With HSE06 hybrid DFT, we obtain for ferroelectric LiTaO₃ (ε_[11̄00] = -1%, uniaxial) a cell volume per atom of 10.4 Å^3/atom. As measured, unstrained LiTaO3 (R3c) has a volume of 10.57 Å³/atom (293 K, diffraction).
Calculations on orthorhombic FePdPtAu₅ (Pmm2) with HSE06 hybrid DFT (remark: not the ground state) yield a cell volume per atom of 16.5 Å^3/atom.
With r2SCAN meta-GGA, we obtain for orthorhombic RuNiCu (Imm2) (ε_[010] = +2.4%, uniaxial) a cell volume per atom of 12.0 Å^3/atom.
With PET-OMat-S+D3(BJ) (machine-learned potential), we obtain for C4H5NO4S (P-1) (+1.5% biaxial strain in the (001) plane) a cell volume per atom of 10.4 Å^3/atom. In experiments on unstrained C4H5NO4S (P-1), the volume is 10.29 Å³/atom (150 K, diffraction).
Calculations on tetragonal CuZrP₂ (P4/nmm) (under an applied pressure of 1.5 GPa) with DFT-LDA yield a cell volume per atom of 14.2 Å^3/atom.
Calculations on B2 TiAu (Pm-3m) (at 2.5 GPa) with MS0 yield a cell volume per atom of 16.8 Å^3/atom. Experiment gives TiAu (Pm-3m) at ambient pressure a volume of 17.23 Å³/atom (diffraction).
With HSE06 hybrid DFT, we obtain for CdV2O4 (Cmcm) (remark: not the ground state; doubtful: it relaxed to a cell whose proportions differ from the given one's by over 8%) a cell volume per atom of 10.6 Å^3/atom. Measurements on CdV2O4 (Fd-3m) find a volume of 11.74 Å³/atom (diffraction).
Calculations on rhombohedral Ag₆SbPS₆ (R3) with PBEsol+D3(BJ) yield a cell volume per atom of 18.8 Å^3/atom.
With r2SCAN meta-GGA, we obtain for orthorhombic TaGeW₂Si₂ (Amm2) (under an applied pressure of 20 GPa) a cell volume per atom of 13.8 Å^3/atom.
With r2SCAN meta-GGA, we obtain for tetragonal Mn₆ZnSnN₂ (P4/mmm) a cell volume per atom of 13.1 Å^3/atom.
With r2SCAN meta-GGA, we obtain for cubic Ti₅Ni₃ (Im3̄m) a cell volume per atom of 14.0 Å^3/atom.
Calculations on trigonal ordered Sr₀.₂₅Ca₀.₇₅Cu (P3m1) (ε_[11̄00] = +2%, uniaxial) with r2SCAN meta-GGA yield a cell volume per atom of 27.8 Å^3/atom.
Calculations on rhombohedral Cs₄AsI (R3̄m) (P2/m-ordered, unlike-pair fraction 50%) with DFT (PBEsol) yield a cell volume per atom of 55.9 Å^3/atom.
Calculations on tetragonal SrPtCuGe₂ (I4̄m2) with MACE-MPA-0 (machine-learned potential) yield a cell volume per atom of 19.7 Å^3/atom.
With r2SCAN meta-GGA, we obtain for La3Pt3InGaSn (Pm) (-3% biaxial strain in the (100) plane) a cell volume per atom of 22.6 Å^3/atom.
With MACE-MPA-0 (machine-learned potential), we obtain for La2NiCuGe2 (P-6m2) (+1% biaxial strain in the (0001) plane) a cell volume per atom of 22.2 Å^3/atom.